- ZnHfMg, slab model of the (100) surface, ≈8 Å thick, Mg → In substitution at the outermost Mg sites: HSE06 (remark: doubtful: this k-mesh is coarse for a metal) WF 4.02 eV
- Y3Co2Sn3 (P-1), Pb substituting for Sn (3-fold site), 1 in 12: AM05 average DOS within approximately ±0.4 eV of the Fermi level 0.706 states/eV per atom
- YHBrI (P63mc): optB88-vdW average electron effective mass 0.89 m0
- AuYCaGe(110) surface (F-43m), 5.0 Å thick film: LDA (remark: doubtful: it includes the strain energy of another functional's geometry) surface energy per unit area 1.02 J/m2
- MnLa2MgC (P4/mmm), Ge_C defect, 1/6 substitution: PBEsol+DMFT largest screened d-shell local moment in the paramagnetic phase 3.097 Bohr magnetons, largest equal-time local magnetic moment of any d shell 3.351 Bohr magnetons
- Mo3GeSi5 (Imm2), (010) surface, 19.3 Å film: LDA WF 5.05 eV
- chalcopyrite ZnGeP2 (I-42d), Co substituting for Zn, 1 in 8: HSE06 energy of substitution 0.05 eV
- Zr4N4TeSe (C2/m): PET-OMAD-S (machine-learned potential) transverse wave speed cT in a polycrystalline solid 3.264 km s⁻¹, elastic-constant Debye temperature TD 433.3 K
- TiTl2LiCl6 (R-3): HSE06 highest spin moment of any atom 0.892 Bohr magnetons
- La2Pd4Ga3Si (C222): rev-vdW-DF2 average DOS within approximately ±0.4 eV of the Fermi level 0.585 states/eV per atom
- Co (P6/mmm), (10-11) surface, 9.8 Å film: HSE06 WF 4.53 eV [experiment: Co (P63/mmc): work function 5 eV (UPS)]
- Fr2TeS2 (Cmc21): HSE06 theoretical band-gap energy 2.18 eV
- Al5NiTi (R3m), Zr_Ti defect, 1/4 substitution: AM05 (remark: doubtful: it includes the strain energy of another functional's geometry) energy of substitution 0.27 eV
- Y3Zn2Si4 (C2/m), (010) surface, 8.1 Å film: r²SCAN+D3(BJ) average DOS within approximately ±0.2 eV of the Fermi level 0.405 states/eV per atom
- TiSnO3, neutral Sn_Ti defect in a sheet, 30-atom supercell: HISS CBM depth below vacuum 2.77 eV
- Mg4Ca5SrBa6 (C2/m): vdW-DF-cx theoretical band-gap energy 0.00 eV